calcium gallium aluminum oxide (Ca2GaAlO5) (Ima2) by DFT (r2SCAN) → wavenumber of the most intense infrared band 406 cm-1, intensity of the strongest IR band 1342 km/mol, combined IR intensity of all vibrational modes 6330 km/mol, maximum polar-mode LO frequency ωLO 763 cm-1
ordered Ba0.25Sr0.75S (Cmmm) by r2SCAN and r2SCAN+rVV10 → maximum polar-mode LO frequency ωLO 286 cm-1
AgBaAsS3 (C2/m) by hybrid DFT (HSE06) → high-frequency dielectric constant ε∞ 5.99, index of refraction (n) 2.45, birefringence 0.184, sub-bandgap reflectance 0.176, electronic polarizability αe 22.3 Å³ per formula unit
tetragonal perovskite strontium stannate by DFT (r2SCAN) (remark: has imaginary modes; without LO-TO splitting) → highest Γ-point phonon frequency 772 cm-1
Ag3N5O6 (Cmc21) by DFT (r2SCAN) → wavenumber of the most intense infrared band 2064 cm-1, intensity of the strongest IR band 4721 km/mol, combined IR intensity of all vibrational modes 9248 km/mol, maximum polar-mode LO frequency ωLO 2141 cm-1
bismuth oxyselenide (I4/mmm) by DFT (r2SCAN) → Raman shift of the strongest line 64 cm-1, area % of the strongest Raman peak 73, scattering efficiency of the strongest Raman line 7300 ×10⁻⁹ per cm per sr, Raman scattering efficiency dS/dΩ summed over all modes 10000 ×10⁻⁹ per cm per sr, mean optical dielectric constant 10.96; vs lab value: electronic permittivity = 13.3 (single crystal, in the basal plane, infrared reflectivity fit)
ScAl7N8 (Cm) by DFT (r2SCAN) → average linear thermal expansion coefficient at room temperature 3.2 ppm/°C, linear thermal expansivity α averaged over the range 300–1000 K 5.0 ppm/°C, coefficient of thermal expansion at room temperature in the full quasiharmonic approximation 3.2 ppm/°C, Grüneisen parameter γ at room temperature 0.78, thermal pressure slope αV·KT at room temperature 1.8 MPa/K, zero-point lattice expansion ΔV/V 0.79 % of volume
orthorhombic antiperovskite Ca3SiO (Pnma), at 600 kelvin by DFT (r2SCAN) → third-order force as a percentage of the second-order force for classical thermal displacements 20, percent of heat-carrying phonon scattering due to four-phonon processes 25, percentage contribution of tunneling to thermal conductivity 29
HfGa2 (I41/amd) by DFT (r2SCAN) (remark: without LO-TO splitting) → highest Γ-point phonon frequency 223 cm-1
GeNb3S6 (P63/mcm), hole transport by r2SCAN + spin-orbit coupling (remark: The undoped crystal's own electrons and holes change the coefficient by 10 μV/K or more up to 10²¹ per cm³ at 300 K, up to 10²¹ at 600 K and up to 10²¹ at 900 K, and the second set's often at heavier doping and lower temperature too. Those values hang on the overlap, and on giving electrons and holes the same relaxation time. r2SCAN can close a real gap. HSE06 gives these bands no gap) → 300 K Seebeck coefficient when doped to 1e+18 carriers per cubic centimeter 13 μV K⁻¹, 300 K Seebeck coefficient when doped to 1e+19 carriers per cubic centimeter 13 μV K⁻¹, 300 K Seebeck coefficient when doped to 1e+20 carriers per cubic centimeter 13 μV K⁻¹, 300 K Seebeck coefficient when doped to 1e+21 carriers per cubic centimeter 11 μV K⁻¹
Cu2Na2Si4O11 (P-1), at 600 kelvin by DFT (r2SCAN) → frequency below which phonons contribute 50% of κL in 100 nm grains 84 cm-1, frequency below which phonons contribute 90% of κL in 100 nm grains 478 cm-1
Gd2OSe2 (Pnma), at 600 kelvin by DFT (r2SCAN) → median mean free path of heat-carrying phonons 11 nm, median vg of heat-carrying phonons 1.9 km s⁻¹, median phonon lifetime (heat-carrying modes) 5.9 ps